According to PBEsol, InGaScAlO6 in Cm (+1.5% uniaxial strain along [010]) has a mean atomic volume of 11.4 Å3/atom.
According to GFN1-xTB (tight binding), Ge2Si in I4/mmm has a mean atomic volume of 21.1 Å3/atom.
At the CHGNet 0.3.0 (machine-learned potential) level, GeHf2O6 in C222 (-1% biaxial strain in the (100) plane) shows a mean atomic volume of 21.8 Å3/atom.
According to PBE, SrLuCuS3 in Cmcm (+1.5% biaxial strain in the (001) plane) has a mean atomic volume of 21.9 Å3/atom. In the lab, unstrained SrLuCuS3 (Cmcm) shows a volume of 21.15 Å³/atom (298 K, diffraction).